Q: What does QSGW give for SbSeI [P6₃mc]?
A: The calculated smallest direct gap is 2.092 eV.

Task: estimate the r2SCAN result for SiO₂ [P6₂22].
Answer: calculated smallest direct gap 6.489 eV
In the lab, SiO2 (P42/mnm) shows an optical gap of 8.75 eV (single crystal, 290 K, optical absorption threshold).

Task: estimate the r2SCAN result for Al₃GaP₄S₁₂Se₄ [P1] ((001) biaxial strain, ε = -0.5%).
Answer: calculated smallest direct gap 2.496 eV

Task: estimate the r2SCAN result for CsSbTe2 [R3m].
Answer: calculated smallest direct gap 1.381 eV

Q: What does r2SCAN give for BiAs₃Se₆ [P2₁/m] ((001) biaxial strain, ε = -0.75%)?
A: The calculated smallest direct gap is 0.922 eV.

Q: What does SCAN give for tetradymite Bi₂STe₂?
A: The calculated smallest direct gap is 0.393 eV.
In the lab, it shows a band gap of 0.22 eV (polycrystal, from the Seebeck coefficient against temperature).

Task: estimate the GLLB-SC result for Br₃F [Cmc2₁] (under 2 GPa).
Answer: calculated smallest direct gap 2.954 eV

Task: estimate the PBEsol0 result for AuAgCl6 [P312] (+1.5% biaxial strain in the (0001) plane) (remark: doubtful).
Answer: calculated smallest direct gap 1.919 eV

Task: estimate the WC result for PbSi₄O₉ [P6̄c2].
Answer: calculated smallest direct gap 3.448 eV

Q: What does r2SCANh give for WInO₄ [P3̄m1] ((101̄0) biaxial strain, ε = -1%)?
A: The calculated smallest direct gap is 5.030 eV.

Task: estimate the mBJ result for CdHgZn₆Te₈ [Cm].
Answer: calculated smallest direct gap 1.583 eV

Task: estimate the HSE06@PBE result for GeSiO4 [P-421m] (+1.6% biaxial strain in the (001) plane).
Answer: calculated smallest direct gap 4.906 eV